Q: What does GGA-PBE give for GeI2 (space group P42/mnm) (on the lattice of SnI2)?
A: The B$_0$ is 6 GPa.

Q: What does LDA give for W$_2$MoN$_3$ (space group No. 71)?
A: The mean atomic volume is 9.8 Å3/atom.

Task: estimate the MACE-MPA-0 (machine-learned potential) result for In$_3$ScO$_6$ (space group No. 146) (remark: without LO-TO splitting).
Answer: top zone-centre optical mode 584 cm⁻¹

Task: estimate the GGA-PBE result for LiPb$_2$O$_6$I (space group No. 225) (+3% equibiaxial strain in (111), other strain components zero) (remark: doubtful).
Answer: direction-averaged hole mass m$_h$ (harmonic mean) 1.796 m_0

Q: What does GGA-PBEsol give for Zn3SeTe2 (space group I-4m2) (+2.4% uniaxial strain along [001])?
A: The direction-averaged hole mass m$_h$ (harmonic mean) is 0.179 m_0, the E$_{strain}$ is 2.068 meV per atom and the axial stress under uniaxial loading (tensile positive) is 1.092 GPa.

Q: What does GGA-PBE give for Ga2PAs (space group R3m) (on the lattice of In2PAs) (remark: without LO-TO splitting)?
A: The top zone-centre optical mode is 253 cm⁻¹.

Task: estimate the GGA-PBEsol result for a nanosheet of dibismuth tritelluride (Bi$_2$Te$_3$) (uniaxial ε = +2% along the shortest lattice translation).
Answer: E$_{strain}$ 2.006 meV per atom and uniaxial stress as force per unit width (positive for tension) 0.991 N/m

Experimentally, unstrained LiBO2 (P21/c) has a volume of 9.26 Å³/atom (diffraction).
Task: estimate the GGA-PBEsol result for lithium metaborate (LiBO$_2$) (space group No. 122) (-1% [001] uniaxial strain).
Answer: mean atomic volume 7.2 Å3/atom